| Compound | Symmetry | System | Method | Remark | Result | experiment |
|---|---|---|---|---|---|---|
| SrCaSn3O8 | Cm | - | GGA-PBEsol | - | mean atomic volume 14.3 Å³ per atom | - |
| Co4CuAgAl2 | Cmmm | +3% biaxial strain in the (001) plane | PET-OMat-S (machine-learned potential) | - | lowest q = 0 optical phonon frequency ν_opt (minus sign if imaginary) -25.48 cm^-1 | - |
| monoclinic tantalum pentoxide | C2/m, #12 | (100) biaxial strain, ε = +1% | GGA-PBEsol | - | strain energy 1.510 meV atom⁻¹; mean in-plane stress (negative in compression) 1.342 GPa | - |
| orthorhombic Nb5Ti | Cmmm, #65 | at 7.5 GPa | r²SCAN | - | mean atomic volume 17.1 Å³ per atom | - |
| tetragonal Al2Cu3 | I4/mmm, #139 | - | r2SCAN-L | doubtful: it includes the strain energy of another functional's geometry | E_form -0.19 eV/atom | Al2Cu3 (phase not stated): formation enthalpy = -26.2 kcal/mol (298 K) |
| GdOCl | P4/nmm | - | HSE | - | calculated energy gap 2.88 eV | - |
| monoclinic Sn7S2Se2Te3 | C2/m, #12 | - | MACE-MPA-0 (machine-learned potential) | - | mean atomic volume 29.2 Å³ per atom | - |
| orthorhombic sodium nitrite | Imm2, #44 | at 5 GPa | PBEsol+D3 | - | mean atomic volume 11.3 Å³ per atom | NaNO2 (Imm2) at ambient pressure: volume = 13.92 Å³/atom (diffraction) |